Calculated properties

DFT-HSE06 predicts that β-C2S has a computed least direct gap of 6.64 eV.
DFT-r2SCAN gives Ag<sub>15</sub>MoI<sub>2</sub>F<sub>12</sub> [C2/m, no. 12] a volume of 16.8 Å³/atom.
DFT-r2SCAN predicts that a Bi<sub>8</sub>In<sub>2</sub>RhIrTa<sub>4</sub>O<sub>28</sub>(010) slab [P1, no. 1] (remark: may be polar) has a surface energy of 0.85 J/m2.
DFT-PBEsol predicts that Ti<sub>2</sub>CrCo<sub>3</sub>Sb<sub>3</sub> [Imm2, no. 44] has a largest atomic moment of 2.34 μB, a magnetisation of 0.16 T, a size of the spin polarisation at Fermi level of 100 % and a lead of parallel spins over the best other order of 15 meV per magnetic atom.
DFT-r2SCAN predicts that a VMo<sub>7</sub>(312) slab [P4/mmm, no. 123] has a surface energy of 3.16 J/m2.
DFT-r2SCAN gives Pd<sub>8</sub>CuAg<sub>5</sub>Hg<sub>2</sub> [C2/m, no. 12] a density of 12.00 g/cm³, an energy above competing phases of 44 meV/atom, a cohesive energy of 3.34 eV/atom and a states at Fermi level of 0.45 per eV per atom.
r²SCAN+rVV10 gives a Sc<sub>3</sub>RuBr<sub>4</sub>(110) slab [I4/m, no. 87] a surface energy of 0.15 J/m2.
DFT-r2SCAN predicts that a LuBi<sub>3</sub>O<sub>6</sub>(110) slab [I-42m, no. 121] has a surface energy of 0.74 J/m2.
DFT-r2SCAN gives Mg<sub>2</sub>Zn<sub>7</sub>Sn<sub>2</sub>TeO<sub>16</sub> [C222<sub>1</sub>, no. 20] a density of 5.90 g/cm³, an energy above competing phases of 13 meV/atom and a cohesive energy of 4.25 eV/atom.
DFT-HSE06 predicts that Ba<sub>2</sub>Be<sub>2</sub>O<sub>3</sub>Te [R32, no. 155] has a computed band gap of 3.52 eV.
DFT-r2SCAN gives LaIn<sub>2</sub>GaN<sub>4</sub> [I-42m, no. 121] a volume of 15.7 Å³/atom.
Experimentally, TmIr (Pm-3m) has a volume of 18.85 Å³/atom (diffraction). DFT-r2SCAN predicts that B2 TmIr has a volume of 18.9 Å³/atom.
r²SCAN+rVV10 gives a Na<sub>2</sub>HgSe<sub>2</sub>(10-1) slab [C2/m, no. 12] a surface energy of 0.36 J/m2.
DFT-r2SCAN predicts that the (100) surface of CsAg7Bi8F32 [P4/mmm] has a surface energy of 0.31 J/m2.
HSE06 with spin-orbit coupling gives NiPd3S4 [P42/m] an excess of the least direct gap over the band gap by HSE06 with spin-orbit coupling of 0.25 eV and a narrowing of HSE06's band gap by spin-orbit coupling of -0.01 eV.
DFT-r2SCAN gives LiHg<sub>2</sub>InS<sub>4</sub> [I-4, no. 82] a bulk modulus of 48 GPa.
r²SCAN+U+rVV10 predicts that MnAlI<sub>3</sub> [R-3, no. 148] has a bulk modulus of 19 GPa.
DFT-r2SCAN gives NaHf<sub>3</sub>TaC<sub>3</sub>S<sub>2</sub> [R3m, no. 160] a bulk modulus of 149 GPa.
DFT-r2SCAN gives Ge23WN32 [R-3m] a bulk modulus of 245 GPa.
HSE06+D3 predicts that SiSe<sub>2</sub> (silicon diselenide) [Ibam, no. 72] has a net moment of 0.00 μB/atom.
DFT-r2SCAN predicts that Cd(OH)F (cadmium hydroxyfluoride) [P2<sub>1</sub>2<sub>1</sub>2<sub>1</sub>, no. 19] has a density of 5.37 g/cm³, an energy above competing phases of -37 meV/atom and a cohesive energy of 3.48 eV/atom.
DFT-r2SCAN predicts that HfNi14Si [P4/mmm] has a volume of 11.1 Å³/atom.
r²SCAN+U predicts that NaNiAsO<sub>4</sub> [R-3, no. 148] has a shear modulus of 38 GPa and a Young's modulus of 98 GPa.
r²SCAN+rVV10 gives CsAlTe2 [C2/m] a volume of 39.6 Å³/atom.